Computed values

We ran LAK on helvite (Be3Mn4Si3O12S) and found that its single-crystal elastic constant C33 is 179 GPa, its single-crystal elastic constant C44 is 57.7 GPa and its single-crystal elastic constant C66 is 57.7 GPa.
When C54 TiSi2 (Fddd) is calculated with SCAN, the single-crystal elastic constant C33 is 427 GPa, the single-crystal elastic constant C44 is 76.8 GPa and the single-crystal elastic constant C66 is 120 GPa.
We ran BLYP on ZnCr2O4 (zinc chromite) (Fd-3m) and found that its single-crystal elastic constant C33 is 244 GPa, its single-crystal elastic constant C44 is 78.8 GPa and its single-crystal elastic constant C66 is 78.8 GPa.
We ran revPBE+D3 on Be2C (beryllium carbide) (Fm-3m) and found that its single-crystal elastic constant C33 is 622 GPa, its single-crystal elastic constant C44 is 247 GPa and its single-crystal elastic constant C66 is 247 GPa.
We ran r2SCAN+D4 on trigonal LN and found that its single-crystal elastic constant C33 is 245 GPa, its single-crystal elastic constant C44 is 62.4 GPa and its single-crystal elastic constant C66 is 73.8 GPa. As measured, it has a C33 of 251.7 GPa (trigonal, single crystal, 293 K, ultrasonic), a C44 of 60 GPa (single crystal, constant field) and a C66 of 75 GPa (single crystal, from (c11-c12)/2).
We ran r²SCAN on CaWO4 (I41/a) and found that its single-crystal elastic constant C33 is 135 GPa, its single-crystal elastic constant C44 is 34.0 GPa and its single-crystal elastic constant C66 is 42.2 GPa. Experiment gives it a C33 of 130.2 GPa (300 K, ultrasound velocities), a C44 of 34 GPa (single crystal, 293 K) and a C66 of 38.7 GPa (tetragonal, single crystal, 298 K).
We ran GGA-PBE on cubic rubidium calcium fluoride and found that its single-crystal elastic constant C33 is 99.6 GPa, its single-crystal elastic constant C44 is 19.9 GPa and its single-crystal elastic constant C66 is 19.9 GPa.
When Y3Ga5O12 garnet is calculated with HSEsol, the single-crystal elastic constant C33 is 304 GPa, the single-crystal elastic constant C44 is 97.9 GPa and the single-crystal elastic constant C66 is 97.9 GPa. As measured, it has a C44 of 95.47 GPa (ultrasonic velocities).
We ran revPBE+D3 on kosmochlor (NaCrSi2O6) and found that its single-crystal elastic constant C33 is 268 GPa, its single-crystal elastic constant C44 is 66.9 GPa and its single-crystal elastic constant C66 is 97.0 GPa.
We ran PBE+D3 on α-thallium metal and found that its single-crystal elastic constant C33 is 55.4 GPa, its single-crystal elastic constant C44 is 9.1 GPa and its single-crystal elastic constant C66 is 4.9 GPa. When it is measured, the C33 is 52.8 GPa (single crystal, 300 K), the C44 is 7.3 GPa (hcp, 300 K) and the C66 is 2.7 GPa (hcp, 300 K).
When Ca3Al2Si3O12 (Ia-3d) is calculated with r2SCAN0, the single-crystal elastic constant C33 is 343 GPa, the single-crystal elastic constant C44 is 110 GPa and the single-crystal elastic constant C66 is 110 GPa. Experiment gives Ca3Al2Si3O12 (Ia-3d) a C44 of 104.6 GPa (grossular, garnet, single crystal, 298 K, 99 mol% grossular).
We ran r2SCANh on NaNO2 (sodium nitrite) (Imm2) and found that its single-crystal elastic constant C33 is 72.1 GPa, its single-crystal elastic constant C44 is 15.4 GPa and its single-crystal elastic constant C66 is 10.4 GPa.